Simulation summary

LDA predicts that a 2D form of molybdenum diselenide (MoSe₂) (-1% biaxial strain in its plane) has an electron affinity of 4.0 eV.

PBEsol gives Ge₃Si₈C (Cm) (-1.5% uniaxial strain along [100]) a theoretical energy band gap of 0.0 eV.

SevenNet-l3i5 (machine-learned potential) predicts that alpha-pentatantalum trisilicide (+1% biaxial strain in the (001) plane, other dimensions held) has a strain energy per atom of 4.766 meV/atom and an average in-plane stress (tensile positive) of 4.659 GPa.

revPBE+D3(BJ) predicts that Ba₂SbI (P4/mmm) (+0.8% biaxial strain in the (001) plane) has a cell volume per atom of 44 A^3/atom.

LDA gives SrMg (Pm-3m) (at 2 GPa) a cell volume per atom of 31 A^3/atom.

PBEsol gives BaCoFeAs2 (I-4m2) (+1% biaxial strain in the (001) plane) a density of states N(E) averaged over approximately E_F ± 0.2 eV of 0.574 states/eV per atom, a strain energy per atom of 1.683 meV/atom and an average in-plane stress (tensile positive) of 1.516 GPa.

PBEsol gives Mg4SSe3 (Cc) an E − E(Pm ordering) of 0.351 meV/atom.

LAK gives CsRbW₄O₁₂ (F-43m) (remark: doubtful: it includes the strain energy of another functional's geometry) a formation energy per atom of -2.4 eV/atom.

PBEsol gives L12 Fe3Ga (Pm-3m) (spins alternating (111) planes) a crystal density of 8.578 g/cc and an average nearest-neighbor distance of 2.488 angstrom.

RPBE predicts that PbMgSSe (R3m) (at 4 GPa) has a cell volume per atom of 27 A^3/atom.

PBE predicts that silica (SiO₂) (C2) (-1% biaxial strain in the (001) plane) has a cell volume per atom of 17 A^3/atom. Experiment gives unstrained SiO2 (P3121) a volume of 12.58 Å³/atom (diffraction).

rev-vdW-DF2 predicts that CuBiSeCl2 (Cmcm) has a formation energy per atom of -0.7 eV/atom.

PBEsol gives chalcopyrite silver indium sulfide (I-42d) (+1% biaxial strain in the (110) plane) a cell volume per atom of 24 A^3/atom. Measurements on unstrained AgInS2 (I-42d) find a volume of 24.16 Å³/atom (diffraction).

PBEsol predicts that TiWRu2 (P4/mmm) (+3% biaxial strain in the (001) plane) has a length of lattice vector a of 3.046 angstrom, a length of lattice vector c of 6.347 angstrom, a crystal density of 12.24 g/cc, an average nearest-neighbor distance of 2.648 angstrom, a minimum first-shell distance around W of 2.733 angstrom and a longest W bond length in the first coordination shell of 3.173 angstrom.

MACE-MPA-0 (machine-learned potential) gives Mn4Hg3Pd (Im-3m) a bulk modulus B of 97 GPa.

PBEsol gives Li₂Mn₃VO₈ (R-3m) a density of states N(E) averaged over approximately E_F ± 0.4 eV of 0.513 states/eV per atom, a spin polarization P close to the Fermi level of -1.68 % and a highest spin moment of any atom of 2.492 Bohr magnetons.

r²SCAN+D3(BJ) gives wurtzite GaP (P63mc) an electron effective mass m* of 0.19 m₀. As measured, GaP (F-43m) has an electron mass of 0.254 m_e.

PBE gives HfZrO4 (Pmmn) (+2.4% biaxial strain in the (001) plane) a cell volume per atom of 12 A^3/atom.

PBEsol gives a 2D form of BiSb₃Se₆ (+1.5% biaxial strain in its plane) an average nearest-neighbor distance of 2.811 angstrom, a vertical height h between the lowest and highest atoms of 6.793 angstrom, a minimum first-shell distance around Sb of 2.722 angstrom and a longest Sb bond length in the first coordination shell of 3.066 angstrom.

MACE-MPA-0 (machine-learned potential) predicts that CoCu₃ (Cmmm) has a cell volume per atom of 12 A^3/atom.

r2SCAN gives PbIn₂ZrO₆ (R32) (at 4.5 GPa) a theoretical E_g^dir of 2.481 eV.

LDA+U predicts that Sc₂RuFeO₆ (R3) (remark: doubtful) has a density of states N(E) averaged over approximately E_F ± 0.2 eV of 0.512 states/eV per atom, a spin polarization P close to the Fermi level of 94.42 % and a highest spin moment of any atom of 4.036 Bohr magnetons.

AM05 gives Pt4GeSi (P-6m2) a density of states N(E) averaged over approximately E_F ± 0.2 eV of 0.443 states/eV per atom.

r2SCAN predicts that AgCaP (P-62m) has a formation energy per atom of -0.9 eV/atom.